Calculated properties

* bare Mo(110), ordered monolayer of the alkyne C14H26 (R-C≡CH → RCC* + ½ H2, R = dodecyl), 4.77 molecules per nm², 1 per cell: r2SCAN+rVV10 on rev-vdW-DF2 geometries (remark: this kind of calculation missed its lab check; such changes were mostly too negative) ΔWF upon coating -0.88 eV
* Si-doped InAs (F-43m, 6.25% of As sites substituted, 1.1×10²¹ cm⁻³), periodic array of neutral dopants, at the undoped r2SCAN+rVV10 lattice, no spin-orbit coupling: TASK on r2SCAN geometries (remark: the same calculation in HSE06 missed its lab check) Burstein–Moss shift of the undoped host at the same hole concentration in the rigid-band approximation 0.574 eV, Drude effective mass for an equal density of holes in the rigid bands of the undoped host 0.484 mₑ, unscreened plasma energy of the undoped host in the rigid-band approximation at the same hole concentration 1.78 eV
* diamond cubic Si in Fd-3m, interstitial Nb, charge +1, spin 1, about C3v symmetry, nucleus: Si with 4 Si at 2.33 to 2.46 Å and 1 Nb at 2.44 Å, 2.44 Å from the atom with the most spin: r2SCAN on HSE06 geometries (remark: sensitive to the k-mesh) net unpaired spin inside the atomic Voronoi polyhedron 0.036 electrons
* surface decomposition of WOI* to WO* + I* on the Si termination of tetragonal-phase WSi2(112): optB88-vdW//rev-vdW-DF2 (remark: this method puts whole depositions too far uphill) reaction energy with each species adsorbed separately 0.17 eV
* clean Si(001)-(2×1) under −1.5% biaxial strain, reaction Sb (second layer) + Si (top layer) → Sb (top layer) + Si (second layer) (direct exchange between the top two layers; the two bonded atoms swap places directly, with no adatom or vacancy to help), 2.29 nm² cell: rev-vdW-DF2//r2SCAN+rVV10 (remark: not checked against measurements) energy of reaction -1.21 eV
* In3AlAs4 in #215, Na-on-Al substitution (Na(Al)), an ordered alloy: HSE06 (remark: may be too deep; not converged with the cell's size; a charge may not be stable) E_ZPL (electron capture, initial charge -1) 0.53 eV, relaxation energy E_rel (electron capture, initial charge -1) 0.26 eV, average phonon energy ⟨ħω⟩ for electron trapping at a defect of charge -1 15 meV, lower bound to the Huang-Rhys S factor for electron capture at a centre in charge state -1 17.2, classical electron capture barrier for charge state -1 0.07 eV
* interstitially incorporated Mg in amorphous Ru50Ta50, relaxed from the largest voids, mean over sites: PBEsol on r2SCAN geometries (remark: the same calculation in r2SCAN missed its lab check; a learned potential made the glass; other atoms move most in some hops; single hops understate the barrier to diffusion) lowest single-hop migration barrier 1.63 eV
* indium gallium zinc oxide in #10, O-Al pair (O(i)–Al(Zn)), Ga and Zn ordered in rows, charge +1, C1 symmetry, atom: the defect's Al, with 5 O as neighbours: r²SCAN on-site force constant along the stiffest axis (all other atoms fixed) 23.6 eV/Å², on-site force constant along the intermediate principal axis (all other atoms fixed) 22.5 eV/Å², on-site force constant along the softest direction (all other atoms fixed) 20.9 eV/Å²
* gas-phase dissociation Nb(NtBu)Cl3 → Nb(NtBu)Cl2 + Cl: PBE0-D3(BJ)//ωB97X-D3(BJ) (remark: not checked against measurements) bond dissociation energy (BDE) at 0 K 4.57 eV
* anatase TiO2 with 2 Al for Ti and 2 Ta for Ti in 8 formula units, lowest arrangement found, stress-free, space group C222, the ideal anatase cell's axes a ≤ b: LDA (remark: the same calculation in r2SCAN+rVV10 missed its lab check) frequency of the soft mode polarized along a 229 cm⁻¹, soft TO mode frequency for E ∥ b 229 cm⁻¹, soft-mode frequency along the c axis 373 cm⁻¹, soft-mode fraction of the ionic dielectric constant along a 0.26, Δε_soft/ε_ion along b 0.26, Δε_soft/ε_ion along c 0.44
* the reaction tmeda* → CH3N(CH2)CH2CH2N(CH3)CH3* + H* on Co/Si-terminated CoSi(100), tmeda: tetramethylethylenediamine: harmonic transition-state theory on RPBE//rev-vdW-DF2 log10 of the rate constant of the forward reaction in s⁻¹ at 200 °C 4.9, log10 of the rate constant of the forward reaction in s⁻¹ at 300 °C 6.3, log10 of the rate constant of the forward reaction in s⁻¹ at 400 °C 7.3, log10 of the reverse rate constant in s⁻¹ at 300 °C, per site at unit coverages 8.2, log10 γ at 300 °C, γ = reaction probability per gas-surface collision -13.2
* NH3-assisted hydrolysis of the Si–Si bond in the silicon cluster model Si(SiH3)F2-SiH3 in aqueous solution, 3 further explicit waters, etchant at 1 mol/L, associative path: PBE0-D3(BJ)/SMD//B3LYP-D4 (remark: this method missed its lab check) effective activation Gibbs energy at 25 °C (maximum rise above the lowest preceding minimum, reactants included) 44.7 kJ mol⁻¹, log10 of the pseudo-first-order Eyring rate constant per bond in s⁻¹ at 25 °C and 1 mol/L etchant 5.0
* gas-phase reaction SiBr4 → SiBr3 + Br: a collision-limit estimate on r2SCAN-D4//PBE0-D3(BJ) with Lindemann falloff (remark: not checked against measurements) log k upper limit (base 10, k in s⁻¹) at 300 °C and 100 Pa N2 -15.8
* gas-phase dissociative ionization e⁻ + TaF4(OiPr) → TaF3(OiPr) + F⁺ + 2 e⁻: r2SCAN-D4//ωB97X-D3(BJ) (remark: not checked against measurements) thermodynamic threshold energy at 0 K 23.66 eV
* Li2AuGe in #216: PBEsol a 6.146 Å [experimental value: a = 6.17 Å (diffraction)]
* clean Ru(0001) vs. SiOCH modelled as methylated a-SiO2 with 2.8 Si-CH3/nm² and 1.4 OH/nm², initial uptake of bis(2,4-dimethylpentadienyl)ruthenium after the inhibitor acetylacetone (enol) (100 Pa; a layer with a one-molecule gap in each cell wherever it stays), precursor at 10 Pa: transition-state theory on rev-vdW-DF2//r2SCAN+rVV10 (no better than guessing on published processes) (remark: this method missed its lab check on sticking probabilities; first steps on ideal surfaces, not a film's selectivity; one patch of a glass that a learned potential made; the slab may have a lower form; this approach missed its lab check on selectivity; uptake on Ru(0001) may be too high; uptake on SiOCH may be too low) log10 of the uptake rate ratio of Ru(0001) to SiOCH at 150 °C 8.2, log10 of the uptake rate ratio of Ru(0001) to SiOCH at 250 °C 6.2, log10 of the uptake rate ratio of Ru(0001) to SiOCH at 350 °C 4.9